1. MoSTe (No. 187): r2SCAN+D3(BJ) energy of formation -0.60 eV per atom
2. PtAuAg2 (P4mm): MACE-MPA-0 (machine-learned potential) energy of formation 0.00 eV per atom
3. chalcopyrite MgGeSb2, at 1.5 GPa: r2SCAN (remark: without LO-TO splitting) top optical phonon 271 cm⁻¹
4. K2NiF4-type ZnRb2F4: HSE06 volume 17.1 Å³ per atom
5. NaIrSe2 (P-3m1): PBEsol elastic Debye temperature 254.6 K
6. Cd4BeSe5 (No. 160): r2SCAN mean electron mass 0.12 electron masses
7. RuPdSrGe2 (No. 119): HSE06 computed band gap 0.00 eV
8. LaScIn4 (P6/mmm): HSE06 energy of formation -0.51 eV per atom
9. ZrSrSO6 (No. 149), +3.6% shear strain between [11-20] and [0001]: r2SCAN lowest optical phonon at the zone centre (negative if imaginary) 51.25 cm⁻¹, mean electronic relative permittivity 3.475, long-wavelength refractive index (mean over directions) 1.864
10. Ni5Co3 (No. 10): r2SCAN computed band gap 0.00 eV
11. zincblende SiGe (No. 216): MS2 computed smallest direct gap 2.523 eV
12. IrLa2Ba (No. 160): HSE06 energy of formation -0.50 eV per atom
13. SnAgBa (No. 187): SevenNet-0 (machine-learned potential) (remark: doubtful: it relaxed to a cell whose proportions differ from the given one's by over 8%; without LO-TO splitting) top optical phonon 124 cm⁻¹
14. SnHgCu2SSe3 (No. 8): HISS+SOC mean electron mass 0.10 electron masses
15. SrInClBr2 (P21/m), -2.4% biaxial strain in the (001) plane: r2SCAN energy relative to the unstrained cell 3.425 meV/atom, mean in-plane stress, positive in tension -0.684 GPa
16. Ba3MoO6 (C2/m), -0.75% biaxial strain in the (001) plane: SevenNet-l3i5 (machine-learned potential) energy relative to the unstrained cell 0.637 meV/atom, mean in-plane stress, positive in tension -0.768 GPa
17. ZnPb3S3Se (No. 156): HSE06 computed band gap 1.56 eV
18. AlNi2Er2 (No. 71): HSE06 volume 18.3 Å³ per atom
19. Ti4HfS10 (No. 12), -1.6% biaxial strain in the (001) plane: rVV10 computed band gap 0.00 eV
20. KNaBaSn (F-43m): PET-OMat-S (machine-learned potential) volume 36.8 Å³ per atom
21. Sn2Ru (No. 140): r2SCAN resistivity at 300 K 21.7 μΩ cm
22. In3Cd3P3Se2S (No. 8): HISS computed band gap 1.88 eV
23. WNb3O8 (No. 221), +2.4% uniaxial strain along [111], other dimensions held: LDA density of states within about 0.4 eV of the Fermi level 1.044 states/eV per atom, energy relative to the unstrained cell 6.517 meV/atom, uniaxial stress, positive in tension 8.917 GPa
24. In2SbAs (No. 115): PBE0 (remark: doubtful: the run may have ended in a false, metastable or unconverged electronic or spin state) computed band gap 0.00 eV [experiment: InAs0.50Sb0.50 (alloy, zinc blende, F-43m): band gap = 0.11 eV (film, 5 K, magneto-infrared transmission)]